First-principles data

Calculations on tetragonal CrCs4Te4 in I-42m with r2SCAN yield a net magnetic moment μ of 0.22 μ_B/atom.
With PBEsol, we obtain for hexagonal RuSc6Ge2 in P-62m a density of states within about 0.2 eV of the Fermi energy of 0.828 states/eV per atom, a VRH shear modulus G of 48.86 GPa, a VRH-averaged elastic modulus E of 124.0 GPa, an elastic tensor component C11 of 149.4 GPa, an elastic tensor component C12 of 57.44 GPa and an elastic tensor component C13 of 66.30 GPa.
With LDA, we obtain for a Mo-for-Nb substitution (site 2 of 2) in hexagonal Nb3Ta2CN4 in P-6m2 (substitution level 1/12) a density of states within about 0.4 eV of the Fermi energy of 0.265 states/eV per atom.
With HSE06, we obtain for the (11-20) surface of MgRh4Zn3 in R-3m (4.2 Å film) a calculated electronic band gap of 0.00 eV.
With HSE06, we obtain for the (001) monoclinic CrNbTe5 surface in P21/m (d_slab = 20.1 Å) (remark: doubtful: it includes the strain energy of another functional's geometry) a surface formation energy of 0.34 J/m2.
Calculations on trigonal Cd2RuC6N6 in P-31m with evGW@r²SCAN yield a calculated max. energy gap near EF of 4.869 eV and a calculated occupied-unoccupied gap of 4.869 eV.
Calculations on orthorhombic Ru2BaO6 in Pbam with PBEsol (remark: without LO-TO splitting) yield a highest phonon wavenumber at q = 0 (without LO–TO splitting) of 676 cm^-1.
With LDA, we obtain for the (110) tetragonal Sc3BC3 surface in P4/mmm (d_slab = 11.7 Å) a density of states within about 0.2 eV of the Fermi energy of 0.271 states/eV per atom.
Calculations on the (110) surface of WAl in Fd-3m (8.8 Å film) with HSE06 yield an electron work function of 4.82 eV.
Calculations on P substituting for S (site 3 of 3) in TiPtS3Se in P3m1 (1 in 12) with HSE06+D3(BJ) yield a calculated occupied-unoccupied gap of 0.000 eV.
With PBEsol, we obtain for a (110) slab of AlYSi (film thickness ~7 Å, plane indexed on the ordered lattice, Cd replacing the outermost Al atoms) a density of states within about 0.2 eV of the Fermi energy of 0.572 states/eV per atom.
With HSE12, we obtain for the (10-10) rhombohedral Bi2BaLi4 surface in R-3m (d_slab = 5.6 Å) (remark: doubtful: the cells may differ in a second way, such as a distortion that only some of them made, so their differences needn't come from the stated change) a calculated lowest direct band-gap energy E_dir of 1.089 eV.
Calculations on a neutral vacant N site (site 3 of 4) in monoclinic Nb2Zr3Hf3N8 in C2/m (48-atom supercell, referenced to the pure elements) with r2SCAN yield an energy of formation of 3.67 eV.
With PBEsol, we obtain for orthorhombic BiSbOS2 in Cmc21 an E_form of -0.64 eV/atom.
With r2SCAN, we obtain for the (10-10) hexagonal GaIn2Mg6 surface in P-62m (d_slab = 13.9 Å) an average nearest-neighbor distance of 2.897 Å, a height difference between the highest and lowest nuclei in the film of 12.09 Å and a separation of the closest pair of atoms of 2.791 Å.
Calculations on rock-salt TiC in Fm-3m with LAK yield a volume of 10.4 Å³/atom. In experiments on TiC (Fm-3m), the volume is 10.13 Å³/atom (diffraction).